| Formula | Space group | System | Theory | Result | expt. |
|---|---|---|---|---|---|
| ZrPt5Co2 | I4/mmm, tetragonal | spin-restricted | PBEsol | lattice constant a 3.893 Å; lattice constant c 15.13 Å; density 17.16 g/cm³; mean distance to the nearest neighbour 2.621 Å | - |
| LaAsO4 | I41/amd | -1% biaxial strain in the (001) plane | HSE06 | lattice constant a 7.329 Å; lattice constant c 6.602 Å; density 5.204 g/cm³; mean distance to the nearest neighbour 1.815 Å; shortest distance from La to its first shell of neighbours 2.430 Å; longest distance from La to its first shell of neighbours 2.575 Å | - |
| VP4 | C2/c, monoclinic | (100) plane strained biaxially by +1.5% | r2SCAN | lattice constant a 5.224 Å; lattice constant b 11.12 Å; lattice constant c 5.929 Å; density 3.616 g/cm³; mean distance to the nearest neighbour 2.235 Å; shortest distance from V to its first shell of neighbours 2.354 Å | VP4 (C2/c): a = 5.259, b = 10.997, c = 5.879 Å (structure refinement, on the paper's own axes) |
| ZnTl3AsSe4 | P1, triclinic | (001) plane strained biaxially by +1% | HSE06 | lattice constant a 6.030 Å; lattice constant b 7.326 Å; lattice constant c 7.291 Å; density 6.622 g/cm³; mean distance to the nearest neighbour 2.566 Å; shortest distance from Tl to its first shell of neighbours 2.655 Å | - |
| VIrRhCo | Pmmm, orthorhombic | - | r2SCAN | lattice constant a 3.604 Å; lattice constant b 3.736 Å; lattice constant c 3.760 Å; density 13.28 g/cm³; mean distance to the nearest neighbour 2.596 Å; shortest distance from Co to its first shell of neighbours 2.596 Å | - |
| S | Pnnm, orthorhombic | (010) plane strained biaxially by +1.6% | r2SCAN+D3(BJ) | lattice constant a 4.702 Å; lattice constant b 9.062 Å; lattice constant c 14.76 Å; density 2.031 g/cm³; mean distance to the nearest neighbour 2.050 Å; shortest distance from S to its first shell of neighbours 2.049 Å | S (Pnnm): a = 4.725, b = 9.104, c = 14.532 Å (diffraction, on the paper's own axes); unstrained S (cyclododecasulfur (S12), orthorhombic, Pnnm): density = 2.02 g/cm³ (single crystal, X-ray) |
| CaS2 | Pna21 | - | r2SCAN+D3(BJ) | lattice constant a 8.463 Å; lattice constant b 4.337 Å; lattice constant c 7.277 Å; density 2.591 g/cm³; mean distance to the nearest neighbour 2.346 Å; shortest distance from Ca to another atom 2.812 Å | - |
| GeSnO2Br2 | P4mm, tetragonal | - | r2SCAN+rVV10 | lattice constant a 3.648 Å; lattice constant c 8.163 Å; density 5.857 g/cm³; mean distance to the nearest neighbour 2.434 Å | - |
| NaAgZnSnS4 | I-4, tetragonal | - | HSE06 | lattice constant a 5.488 Å; lattice constant c 12.74 Å; density 3.837 g/cm³; mean distance to the nearest neighbour 2.444 Å; shortest distance from Zn to its first shell of neighbours 2.373 Å; longest distance from Zn to its first shell of neighbours 2.373 Å | - |
| GaAl3N2As2 | Cm, monoclinic | (010) plane strained biaxially by -1% | r2SCAN | lattice constant a 12.82 Å; lattice constant b 3.578 Å; lattice constant c 6.075 Å; density 4.406 g/cm³; mean distance to the nearest neighbour 2.067 Å; shortest distance from N to its first shell of neighbours 1.958 Å | - |
| C | C2/m | +1% uniaxial strain along [100] | r2SCAN | lattice constant a 7.115 Å; lattice constant b 2.514 Å; lattice constant c 4.281 Å; density 3.244 g/cm³; mean distance to the nearest neighbour 1.530 Å; shortest distance from C to its first shell of neighbours 1.519 Å | unstrained C (hexagonal (graphite), P63/mmc): density = 2.25 g/cm³ |
| FeC4O4 | Ibam, orthorhombic | ε_[100] = -2%, uniaxial | r2SCAN+rVV10 | lattice constant a 6.482 Å; lattice constant b 13.68 Å; lattice constant c 5.431 Å; density 2.316 g/cm³; mean distance to the nearest neighbour 1.222 Å; shortest distance from O to its first shell of neighbours 1.151 Å | - |
| AgCu2I4 | P-42m | at 1 GPa | r2SCAN | lattice constant a 5.935 Å; lattice constant c 6.209 Å; density 5.638 g/cm³; mean distance to the nearest neighbour 2.602 Å; mean distance from the I site to its 3 nearest neighbours 2.637 Å | - |
| double perovskite Ba2CdReO6 | - | - | PBEsol | lattice constant a 8.290 Å; density 7.802 g/cm³; mean distance to the nearest neighbour 2.148 Å | a = 8.326 Å (300 K, synchrotron X-ray powder diffraction) |
| Cs2AgBiCl6 double perovskite | Fm-3m | - | HSE06 | lattice constant a 10.89 Å; density 4.090 g/cm³; mean distance to the nearest neighbour 2.937 Å; shortest distance from Ag to its first shell of neighbours 2.742 Å; longest distance from Ag to its first shell of neighbours 2.742 Å | a = 10.751 Å (single crystal, 293 K, single-crystal X-ray diffraction) |
| SrTiH4 | R-3m, rhombohedral | external pressure of 8 GPa | r2SCAN | lattice constant a 3.387 Å; lattice constant c 17.61 Å; density 3.973 g/cm³; mean distance to the nearest neighbour 1.953 Å; shortest distance from H to its first shell of neighbours 1.817 Å; longest distance from H to its first shell of neighbours 2.480 Å | - |
| RuNi4 | Immm, orthorhombic | - | r2SCAN | lattice constant a 2.523 Å; lattice constant b 3.542 Å; lattice constant c 12.43 Å; density 10.04 g/cm³; mean distance to the nearest neighbour 2.456 Å | - |
| Mo6Co7 mu phase | - | external pressure of 3 GPa | PBEsol | lattice constant a 4.672 Å; lattice constant c 25.05 Å; density 10.40 g/cm³; mean distance to the nearest neighbour 2.437 Å; shortest distance from Co to its first shell of neighbours 2.331 Å; longest distance from Co to its first shell of neighbours 2.818 Å | Mo6Co7 (μ, R-3m) at ambient pressure: a = 4.762, c = 25.61 Å |
| TlGaSSe | P6_3mc, hexagonal | - | HSE06+D3 | lattice constant a 3.823 Å; lattice constant c 16.53 Å; density 6.113 g/cm³; mean distance to the nearest neighbour 2.516 Å; shortest distance from Ga to its first shell of neighbours 2.398 Å; longest distance from Ga to its first shell of neighbours 2.618 Å | - |
| TiCl3 | - | sheet | r2SCAN | lattice constant a 6.162 Å; mean distance to the nearest neighbour 2.423 Å; height between the outermost atoms 2.773 Å; shortest distance from Ti to its first shell of neighbours 2.423 Å; longest distance from Ti to its first shell of neighbours 2.423 Å | - |
| Zn2In2GaGe | P1, triclinic | - | r2SCAN | lattice constant a 4.062 Å; lattice constant b 5.277 Å; lattice constant c 6.296 Å; density 6.992 g/cm³; mean distance to the nearest neighbour 2.679 Å; shortest distance from Ga to its first shell of neighbours 2.662 Å | - |
| WRu3CoSi5 | P4mm, tetragonal | (001) plane strained biaxially by -2.4% | r2SCAN | lattice constant a 2.841 Å; lattice constant c 14.82 Å; density 9.528 g/cm³; mean distance to the nearest neighbour 2.476 Å; shortest distance from Ru to its first shell of neighbours 2.495 Å; longest distance from Ru to its first shell of neighbours 3.139 Å | - |
| Ca3BeN2O | P4/mmm, tetragonal | - | r2SCAN | lattice constant a 3.504 Å; lattice constant c 8.110 Å; density 2.890 g/cm³; mean distance to the nearest neighbour 1.994 Å | - |
| Nb5Mn | P4/mmm, tetragonal | - | r2SCAN | lattice constant a 3.196 Å; lattice constant c 9.821 Å; density 8.597 g/cm³; mean distance to the nearest neighbour 2.760 Å; shortest distance from Mn to its first shell of neighbours 2.705 Å; longest distance from Mn to its first shell of neighbours 2.705 Å | - |
| BaSrGa6AlIn | Imm2, orthorhombic | (010) plane strained biaxially by -1% | r2SCAN | lattice constant a 6.395 Å; lattice constant b 6.530 Å; lattice constant c 21.72 Å; density 5.749 g/cm³; mean distance to the nearest neighbour 2.789 Å; shortest distance from In to its first shell of neighbours 2.660 Å | - |
| Ba2SnTiO6 | Fm-3m | - | HSE06 | lattice constant a 8.098 Å; density 6.719 g/cm³; mean distance to the nearest neighbour 2.162 Å; shortest distance from Sn to its first shell of neighbours 2.074 Å; longest distance from Sn to its first shell of neighbours 2.074 Å | - |
| Hf3Si3N8 | R3, rhombohedral | (0001) plane strained biaxially by +1.5% | PBEsol | lattice constant a 9.291 Å; lattice constant c 6.636 Å; density 7.348 g/cm³; mean distance to the nearest neighbour 1.808 Å; shortest distance from N to its first shell of neighbours 1.712 Å; longest distance from N to its first shell of neighbours 1.971 Å | - |
| Co2B | I4/mcm, tetragonal | FM | PBEsol | lattice constant a 4.901 Å; lattice constant c 4.176 Å; density 8.519 g/cm³; mean distance to the nearest neighbour 2.099 Å | Co2B (I4/mcm): density = 8.048 g/cm³ (X-ray); Co2B (tetragonal, I4/mcm): a = 5.015, c = 4.22 Å |
| C28H26Si2 | P-1, triclinic | - | HSE06+D3 | lattice constant a 6.118 Å; lattice constant b 6.834 Å; lattice constant c 16.20 Å; density 1.166 g/cm³; mean distance to the nearest neighbour 1.178 Å | a = 6.189, b = 6.82, c = 16.531 Å (single crystal, 296 K, single-crystal X-ray diffraction, on the paper's own axes) |
| LiNbO3-type MgTiO3 | - | - | HSE06 | lattice constant a 5.060 Å; lattice constant c 13.70 Å; density 3.942 g/cm³; mean distance to the nearest neighbour 1.882 Å; shortest distance from O to its first shell of neighbours 1.841 Å; longest distance from O to its first shell of neighbours 2.139 Å | a = 5.077, c = 13.716 Å (LiNbO3-type, quenched from 21 GPa and 1600 °C, measured at ambient pressure, powder X-ray diffraction); MgTiO3 (geikielite, rhombohedral, R-3): density = 3.896 g/cm³ (X-ray) |
| K2NiF4-type Ca2GeO4 | - | - | HSE06 | lattice constant a 3.734 Å; lattice constant c 11.72 Å; density 4.406 g/cm³; mean distance to the nearest neighbour 1.987 Å; shortest distance from Ge to its first shell of neighbours 1.867 Å; longest distance from Ge to its first shell of neighbours 1.885 Å | a = 3.7, c = 11.88 Å (K2NiF4 type, 298 K, X-ray powder diffraction), density = 4.42 g/cm³ (K2NiF4 type, 298 K, X-ray density, X-ray powder diffraction) |
| MoCr3 | Cmcm | - | PBEsol | lattice constant a 5.810 Å; lattice constant b 8.238 Å; lattice constant c 4.099 Å; density 8.530 g/cm³; mean distance to the nearest neighbour 2.470 Å | - |